Computed values

[MACE-MPA-0 (machine-learned potential)] Co2AlCu intermetallic (P-6m2): min. optical phonon freq. at Γ (imag. as negative) = 101.3 cm-1
[PET-OMAD-S (machine-learned potential)] CdSnN2 (R3m): volume per atom = 16 A^3/atom
[PET-MAD-S 1.6 (machine-learned potential)] TiSiC2 (P6_3mc), +3% biaxial strain in the (0001) plane, other dimensions held: min. optical phonon freq. at Γ (imag. as negative) = 126.8 cm-1
[r2SCAN] molybdenum niobium oxide Mo3NbO8 (P2/m): net spin moment = 0.6 μ_B/atom
[PBEsol] face-centered cubic gold: B0 = 177 GPa [experimental value: bulk modulus 180 GPa (fcc)]
[PBEsol] lutetium cobalt ruthenium boride Lu2CoRu5B4 (Cmmm), +2% biaxial strain in the (010) plane: lattice parameter a = 5.544 Å, lattice constant b = 8.980 Å, cell parameter along the c axis = 6.071 Å, ρ = 10.52 g cm⁻³, mean nearest-neighbour (NN) spacing = 2.287 Å, distance from cobalt to the closest atom in its first coordination shell = 2.119 Å
[LDA (VWN)] TaRuIrCo intermetallic (Pmmm): density of states within about 0.2 eV of the Fermi energy = 0.875 states/eV per atom, average Fermi velocity = 3.915 10⁵ m/s
[PBE+D3(BJ)] NaGaSeTe (P-6m2), on the lattice of InGaSeTe: density of states within about 0.2 eV of the Fermi energy = 0.794 states/eV per atom
[revPBE+D3(BJ)] elemental selenium (Pbam): volume per atom = 22 A^3/atom [experimental value: Se (P21/c): volume 29.25 Å³/atom (150 K, diffraction)]
[r2SCAN] WCrGe2Si2 (Amm2), +1% biaxial strain in the (100) plane: volume per atom = 14 A^3/atom
[HSE06] ScAlN2 (P3m1): calculated min. direct gap = 4.611 eV
[PET-OMat-S (machine-learned potential)] sodium copper tungsten oxide Na2Cu2WO6 (C2/m): volume per atom = 13 A^3/atom
[PBE] ordered Ge1.5Si1.5N4 (R3), +1.5% uniaxial strain along [0001], other dimensions held: average electron effective mass = 0.32 mₑ
[rev-vdW-DF2] ferrous iodide (P-3m1), +1% biaxial strain in the (0001) plane: volume per atom = 30 A^3/atom
[PBE] FeB-type manganese monoboride (Pnma) (remark: doubtful: it includes the strain energy of another functional's geometry): enthalpy of formation = -0.5 eV per atom [experimental value: formation enthalpy -75.3 kJ/mol (298 K)]
[r2SCAN] Sr2ZrTiO6 (Pmm2), at 6 GPa: maximum first-shell Sr–neighbour separation r_max = 3.071 Å, volumetric change = -3.592 %